crystal & symmetry & system & experiment & functional & result \\
\hline
beta-MnS & F-43m & - & density 3.3 g/cm³ (β); MnS (Fm-3m): cohesive energy 773 kJ/mol, or 4.01 eV per atom (heats of formation) & r2SCAN & density 3.40 g/cm³; energy above competing phases -99 meV/atom; cohesive energy 4.21 eV/atom \\
Ba2Cu2ThS5 & C2/m, #12 & - & volume 23.49 Å³/atom (100 K, diffraction) & r²SCANh & volume 24.1 Å³ per atom \\
Ba3Sc2O5Cl2 & I4/mmm, #139 & - & - & optB86b-vdW & density 5.02 g/cm³; energy above competing phases -20 meV/atom \\
CsAlVF6 & F-43m, #216 & - & - & r2SCAN & theoretical band gap 2.72 eV \\
NaNdS2 & R-3m & - & - & r2SCAN & shear modulus 29 GPa; Young's modulus 72 GPa \\
Fe3P4Se2 & P2_1/c, #14 & - & - & r2SCAN & magnetic moment 0.00 μB per atom \\
Ca2Zr3O8 & Pm, #6 & compare: mixture & - & BEEF-vdW against the same mixture & energy in BEEF-vdW above the mixture of its competing phases 36 meV per atom \\
LiNbO3-type FeScO3 & R3c & - & ordered moment 3.71 μB (for Fe, 5 K, neutron powder diffraction) & r2SCAN & largest atomic moment 3.76 μB; magnetisation 0.00 T; lead of parallel spins over the best other order -237 meV per magnetic atom \\